Calculations on K$_2$CuGaP$_2$ [Pmma, #51] with HSE06 yield a calculated bandgap of 0.18 eV.
Calculations on RbI3 [C2/m] with rev-vdW-DF2 yield a theoretical density of 4.30 g/cm³ and a formation energy with respect to competing phases of 43 meV/atom.
With r2SCAN+rVV10, we obtain for SrSbSeF [C2/m, #12] a total magnetic moment per atom of 0.00 μB per atom.
Calculations on MgCuZn [P6$_3$/mmc, #194] with r2SCAN+rVV10 yield a theoretical density of 5.71 g/cm³, a cohesion energy of 2.63 eV atom⁻¹ and a N(E$_F$) of 0.264 per eV per atom.
Calculations on BaCdSbH [P3m1] with r2SCAN yield a calculated Kane energy at the minimum direct band gap of 9.96 eV and a calculated optical absorption edge minus bandgap of 0.08 eV.
With r2SCAN, from the optical spectrum, we obtain for NaRe$_2$O$_6$ [Fm$\bar{3}$m, #225] (wavelength: 633, thickness: 10) a free-carrier plasma frequency ω$_p$ of 6.10 eV.
With r2SCAN, we obtain for CaWAs2 [P63/mmc] a formation energy of -0.61 eV atom⁻¹.
With r2SCAN+rVV10, averaged at 300 K, we obtain for CsCd4As2I3 [P42/mmc] an average effective mass of holes of 0.65 m₀.
With r2SCAN, we obtain for ScNi$_4$Be$_8$ [I4/mmm, #139] a root mean square Fermi velocity of 4.44 10⁵ m/s and a plasma frequency anisotropy ω$_p$,max/ω$_p$,min of 1.35.
With r2SCAN, we obtain for Ca$_3$SbAs [R$\bar{3}$, #148] a clamped-ion permittivity ε$_∞$ computed with the r2SCAN functional of 7.00.
With HSE06, we obtain for Mg7H10F4 [C2/m] an ε$_∞$ of 2.16, a minimum optical phonon frequency at q = 0 of 46 cm^-1 and a highest Γ-point phonon frequency including LO–TO splitting of 1251 cm^-1.
Calculations on Ce3B2N4 [Immm] with r2SCAN yield a theoretical density of 7.10 g/cm³ and a N(E$_F$) of 0.63 per eV per atom. Experimentally, it has a density of 6.86 g/cm³ (orthorhombic, single crystal, calculated from X-ray cell).
With r2SCAN+rVV10, we obtain for KLiSe$_3$ [Cmc2$_1$, #36] a theoretical density of 3.71 g/cm³, a formation energy with respect to competing phases of 101 meV/atom and a cohesion energy of 2.94 eV atom⁻¹.
Calculations on Lu2In4O9 [P-3c1] with r2SCAN yield an electron effective mass m* of 0.29 m₀.
With r2SCAN+D4, we obtain for demicheleite-(Cl) (BiSCl) [Pnma, #62] a mean atomic volume of 26.1 Å³/atom. Experimentally, it has a volume of 25.79 Å³/atom (diffraction).
Calculations on RbTi$_2$F$_9$ [C2/c, #15] with r2SCAN yield a formation energy of -3.63 eV atom⁻¹.
Calculations on PbSnS3 [Pnma] with HSE06+D3 yield a mean atomic volume of 22.2 Å³/atom.
Calculations on LiSb$_3$O$_4$Br$_2$ [P1, #1] with r2SCAN yield a mean atomic volume of 18.7 Å³/atom.
With PBEsol, we obtain for Li$_2$CaSi [Fm$\bar{3}$m, #225] a formation energy of -0.35 eV atom⁻¹.
Calculations on LiV$_2$ReO$_9$ [P4/n, #85] with r2SCAN yield a total magnetic moment per atom of 0.00 μB per atom.
With r2SCAN, for the best-conducting or the mean polarisation, we obtain for Ba$_2$TiNbO$_5$S [P4mm, #99] (wavelength: 633, thickness: 10) an energy of the lowest-lying plasmon mode for the most conducting or the mean polarization of 1.25 eV.
Calculations on AgRhS$_2$ [C2/m, #12] with r2SCAN yield an ε$_∞$ of 14.51, a minimum optical phonon frequency at q = 0 of 33 cm^-1 and a highest Γ-point phonon frequency including LO–TO splitting of 372 cm^-1.
Calculations on SrN$_2$ [I4/mmm, #139] with rev-vdW-DF2 yield a mean atomic volume of 15.0 Å³/atom.
With r2SCAN+D4, we obtain for PtHf$_2$Se$_4$S$_2$ [P3m1, #156] a lattice thermal conductivity along the most conductive direction at 300 K (dispersion-corrected r2SCAN) of 26.6 W m⁻¹ K⁻¹ and a r2SCAN BTE 4ph share of heat-carrying phonon scattering at T = 300 K of 7 %.